(0001)-oriented trigonal nickel aluminum germanide Ni9Al2Ge surface [P-3m1], 18.3 Å thin film | GGA-PBEsol | highest spin magnetic moment among all atomic sites: 0.004 Bohr magnetons
coesite (O2Si), N atom occupying an O lattice site (site 3 of 5), substituted fraction x = 1/16 | r²SCAN (remark: doubtful) | highest spin magnetic moment among all atomic sites: 0.601 Bohr magnetons
rhombohedral rhenium silver chloride ReAg2Cl6 [R-3] | DFT-LDA | highest spin magnetic moment among all atomic sites: 2.025 Bohr magnetons
monoclinic Al3AsSb2 [Cm], neutral missing Sb atom, 30-atom supercell at -1% (001) epitaxial strain | HSE | highest spin magnetic moment among all atomic sites: 0.063 Bohr magnetons
LiCuBr2 [Pmn21], Cd substituting for Cu, 25% Cd | r²SCAN | highest spin magnetic moment among all atomic sites: 0.217 Bohr magnetons
rhombohedral thallium bismuth selenide TlBiSe2 [R-3m], neutral Bi on the Tl site, 28 atoms per supercell | PBE0 | highest spin magnetic moment among all atomic sites: 0.000 Bohr magnetons
molybdenite (MoS2) [P63/mmc], neutral missing Mo atom, 24 atoms per supercell | DFT-LDA | highest spin magnetic moment among all atomic sites: 0.001 Bohr magnetons
orthorhombic As2GaIn2P [Imm2], Ti atom occupying an In lattice site (next to 4 As), substituted fraction x = 1/10 | r²SCAN | highest spin magnetic moment among all atomic sites: 0.727 Bohr magnetons
monoclinic hafnium vanadium oxide Hf3VO8 [Cm] | r²SCAN | highest spin magnetic moment among all atomic sites: 1.023 Bohr magnetons
monoclinic magnesium cadmium copper oxide Mg4CdCuO6 [P2/m] | PBE+D3 | highest spin magnetic moment among all atomic sites: 0.637 Bohr magnetons
(001)-oriented K2NiF4-type O4Sr2V surface, 6.3 Å thin film | HSE | highest spin magnetic moment among all atomic sites: 0.806 Bohr magnetons
perovskite CaMnO3 [Pnma] | DFT-LDA (remark: not the ground state) | highest spin magnetic moment among all atomic sites: 2.877 Bohr magnetons; vs observed: ordered moment = 2.6 μB (for Mn)
alpha-BeI2, B atom occupying a Be lattice site, doped with 10% boron | PBE+D3(BJ) | highest spin magnetic moment among all atomic sites: 0.309 Bohr magnetons
FeNi5O6 [C2/m], Li substituting for Ni (site 1 of 3), 1 in 10 | GGA-PBE (remark: not the ground state) | highest spin magnetic moment among all atomic sites: 3.626 Bohr magnetons
(001)-oriented orthorhombic strontium nickel oxide SrNiO2 surface [Cmcm], 7.4 Å thin film | HSE | highest spin magnetic moment among all atomic sites: 1.607 Bohr magnetons
rhombohedral CGa4N15Sc12 [R3m] | GGA-PBEsol (remark: doubtful: the moment doesn't fit the electron count, so bands are partly filled on this k-mesh) | highest spin magnetic moment among all atomic sites: 0.132 Bohr magnetons
scheelite-type O4SiZr, Ta atom occupying a Zr lattice site, substituted fraction x = 1/4 | GGA-PBE (remark: doubtful) | highest spin magnetic moment among all atomic sites: 0.735 Bohr magnetons
(001)-oriented monoclinic rubidium iron sulfide RbFeS2 surface [C2/c], 4.8 Å thin film | GGA-PBEsol | highest spin magnetic moment among all atomic sites: 2.300 Bohr magnetons
pyrite-type CdS2 [Pa-3], Br substituting for S, 1 in 16 | r²SCAN | highest spin magnetic moment among all atomic sites: 0.452 Bohr magnetons
rhombohedral ordered Ge1.5Si1.5N4 [R3], Sb atom occupying a Ge lattice site, substituted fraction x = 1/6 | PBE+D3 | highest spin magnetic moment among all atomic sites: 0.482 Bohr magnetons
rhombohedral vanadium chromium aluminum oxide VCr2AlO6 [R3] | r²SCAN (remark: not the ground state) | highest spin magnetic moment among all atomic sites: 2.475 Bohr magnetons
(11-20)-oriented rhombohedral cesium chromium sulfide CsCrS2 surface [R-3m], 7.3 Å thin film | r²SCAN | highest spin magnetic moment among all atomic sites: 2.930 Bohr magnetons
orthorhombic gadolinium lutetium oxide GdLuO3 [Pnma] | GGA-PBE | highest spin magnetic moment among all atomic sites: 6.783 Bohr magnetons
rhombohedral ordered MgGe0.5Si0.5O3 [R3], Ga atom occupying a Mg lattice site (site 2 of 2), substituted fraction x = 1/8 | GGA-PBEsol (remark: doubtful) | highest spin magnetic moment among all atomic sites: 0.376 Bohr magnetons